AlGaCaSe2S2 [#4] by DFT (LDA) → mean atomic volume 23.4 Å³ per atom
Hg2MgS3 [#9], +2.4% uniaxial strain along [010] by DFT-PBEsol → mean atomic volume 24.5 Å³ per atom
AlGa3P2Sb2 [#35] by DFT (LDA) → mean atomic volume 23.7 Å³ per atom
PtHfSrBaO6 [#8] by r2SCAN+D3(BJ)-ATM → mean atomic volume 13.3 Å³ per atom
HgMgSiGeAs4 [#82] by DFT-r2SCAN → mean atomic volume 24.3 Å³ per atom
Ga3Ti4 [#191] by DFT-PBEsol → mean atomic volume 15.3 Å³ per atom
VRh [P2/m], +2% biaxial strain in the (001) plane by optB88-vdW → mean atomic volume 13.9 Å³ per atom [lab value: unstrained VRh (P4/mmm): volume 13.58 Å³/atom (diffraction)]
Zr2P2TeSe [#44] by MS-B86bl → mean atomic volume 20.4 Å³ per atom
WNbCN [#31] by DFT-r2SCAN → mean atomic volume 10.7 Å³ per atom
Zn2AuTi [#225] by WC → mean atomic volume 14.9 Å³ per atom
ZrTe (zirconium monotelluride) [#225] by DFT-PBEsol → mean atomic volume 24.4 Å³ per atom [lab value: ZrTe (P-6m2): volume 23.68 Å³/atom (diffraction)]
LaMoN3 [Cmcm] by DFT-r2SCAN → mean atomic volume 15.2 Å³ per atom
CuAl2 [Immm] by DFT-PBEsol → mean atomic volume 14.3 Å³ per atom [lab value: CuAl2 (I4/mcm): volume 14.96 Å³/atom (diffraction)]
BaMgSbH [P3m1] by optB88-vdW → mean atomic volume 26.0 Å³ per atom
TlBiTe2 (thallium bismuth telluride) [#160] by DFT-HSE06 → mean atomic volume 36.0 Å³ per atom
SrMgCu2Ag2 [P-3m1] by r2SCAN+SOC → mean atomic volume 20.6 Å³ per atom
SbRh3 [#221], -2.4% biaxial strain in the (001) plane by PET-OMat-S (machine-learned potential) → mean atomic volume 15.1 Å³ per atom
orthorhombic tin monosulfide [#62], -1.5% biaxial strain in the (001) plane by PET-OMat-S (machine-learned potential) → mean atomic volume 25.5 Å³ per atom [lab value: unstrained SnS (Pnma): volume 24.19 Å³/atom (diffraction)]
HgZn3S3Se [P3m1] by DFT-r2SCAN → mean atomic volume 21.9 Å³ per atom
TiSi4C5 [#119] by PET-MAD-S 1.6+D3(BJ) (machine-learned potential) → mean atomic volume 10.8 Å³ per atom
Ca2MgNP [P4/mmm] by r2SCAN0+SOC → mean atomic volume 18.5 Å³ per atom
IrNb [#123] by PET-OMAD-S (machine-learned potential) → mean atomic volume 15.6 Å³ per atom [lab value: volume 15.68 Å³/atom (diffraction)]
Mo5Ru2Nb [#139] by r2SCAN+SOC → mean atomic volume 15.4 Å³ per atom
Li6PO5I [F-43m] by SevenNet-l3i5 (machine-learned potential) → mean atomic volume 12.0 Å³ per atom